Task: estimate the WC result for HfW₃C₂ in P6₃/mmc ((0001) in-plane biaxial strain of +1%).
Answer: density of states N(E) averaged over approximately EF ± 0.4 eV 0.751 states/eV per atom, strain energy per atom 3.312 meV per atom and ⟨σ∥⟩ (tension positive) 3.976 GPa

Measurements on ZnY (Pm-3m) find a volume of 22.56 Å³/atom (diffraction).
Q: What does PET-OMAD-S (machine-learned potential) give for CsCl-type ZnY?
A: The mean atomic volume is 21.8 A^3/atom.